{"compound": "triclinic CrAs2O7", "space_group": "P-1", "method": "r²SCAN+U", "volume [Å³/atom]": 13.3}
{"compound": "cubic Ag3CuF6", "space_group": "Fm-3m", "method": "r2SCAN", "volume [Å³/atom]": 13.9}
{"compound": "cubic uranic oxide (UO3)", "space_group": "Pm-3m", "method": "LDA", "volume [Å³/atom]": 17.3, "expt.": "volume = 17.82 Å³/atom (diffraction)"}
{"compound": "rhombohedral LiFeS2", "space_group": "R3", "method": "r2SCAN", "volume [Å³/atom]": 24.1}
{"compound": "monoclinic LiTi2Pt3As3", "space_group": "Cm", "method": "r2SCAN", "volume [Å³/atom]": 17.5}
{"compound": "orthorhombic LiCa2AlGe2", "space_group": "Pmc21", "method": "r2SCAN", "volume [Å³/atom]": 21.2}
{"compound": "orthorhombic KCuHfS3", "space_group": "Cmcm", "method": "r²SCAN+rVV10", "volume [Å³/atom]": 20.8}
{"compound": "orthorhombic LaBi3O4Te2", "space_group": "Cmcm", "method": "r²SCAN+D4", "volume [Å³/atom]": 20.6}